Calculated properties

1. CdSb2 [P21/c], (110) surface: r2SCAN+rVV10 surface energy 0.36 J/m^2
2. O4 Sc5 [P-3m1, trigonal]: r2SCAN formation energy per atom -2.79 eV per atom
3. KBaHfWO6 [F-43m]: r2SCAN+rVV10 volumetric mass density 7.94 g/cm³, E_compound − E_competing phases 34 meV atom⁻¹, cohesive energy per atom 6.56 eV per atom, DOS at the Fermi level 0.22 per eV per atom
4. ordered Hf1.5Zr1.5N4 [Pmmn, orthorhombic], (010)-oriented surface: r2SCAN surface energy 1.52 J/m^2
5. RbKBi2O6 [P4/mmm], (201) surface: r2SCAN WF 5.60 eV
6. BeB2O4 [Pc]: DD-r2SCANH calculated bandgap 12.60 eV
7. Cu1 Nb1 Si1 [Pnma, orthorhombic]: r2SCAN atomic volume 13.9 Å3/atom
8. CuBe [Pm-3m]: PBEsol atomic volume 9.4 Å3/atom; vs experiment: volume = 9.82 Å³/atom (diffraction)